DFT results

IrSi (iridium silicide) in P2_13, no. 198, (210)-oriented surface by r²SCAN -> work function 4.98 eV; vs lab value: IrSi (Pnma): work function 5.08 eV (photoemission in UHV)
MnFe6Ga3 in P21/m, (10-2) surface by r²SCAN -> work function 4.29 eV
La3OSb(211) surface in Pm-3m, no. 221 by r2SCAN+rVV10 -> work function 2.98 eV
Sc-Pd-Cu compound Sc4Pd3Cu in P4/mmm, no. 123, (111)-oriented surface by r²SCAN -> work function 3.49 eV
Zr4N5 (zirconium nitride) in I4/m, no. 87, (130)-oriented surface by r²SCAN -> work function 2.67 eV
Fe13Ge2 (iron germanide) in P-1, no. 2, (110)-oriented surface by r²SCAN -> work function 4.08 eV
Zr2Se3 (zirconium selenide) in R-3, no. 148, (11-20)-oriented surface by r²SCAN -> work function 4.51 eV
Ti5Te4 (titanium telluride) in I4/m, no. 87, (210)-oriented surface by PBEsol -> work function 3.70 eV
Sc-Al compound Sc7Al3 in Immm, no. 71, (121)-oriented surface by r²SCAN -> work function 3.67 eV
ordered TiIn0.8Al0.2(105) surface in P4/mmm, no. 123 by r²SCAN -> work function 4.22 eV
YNiIn2 in Cmcm, (130) surface, no spin by r²SCAN -> work function 3.79 eV
NbO2 (niobium oxide) in P2_1/c, no. 14, (011)-oriented surface by r2SCAN+rVV10 -> work function 3.68 eV
CsCl-type PdYb(221) surface by r²SCAN -> work function 2.99 eV
AuSn5As4 (gold tin arsenide) in I4/mmm, no. 139, (001)-oriented surface by r²SCAN -> work function 4.14 eV
AuSi in Cmcm, (001) surface by PBEsol -> work function 5.16 eV
Zr2Ti2C3 in C2/m, (31-1) surface by r²SCAN -> work function 3.56 eV